First-principles data

orthorhombic TiAl [No. 51] was studied in DFT (r2SCAN), where its ΔEf equals -0.42 eV atom⁻¹. When TiAl (P4/mmm) is measured, the formation enthalpy is -72.7 kJ/mol.
Within G0W0 with spin-orbit coupling, vacancy-ordered double perovskite Rb2HfCl6 is found to have a calculated band-gap energy of 6.97 eV.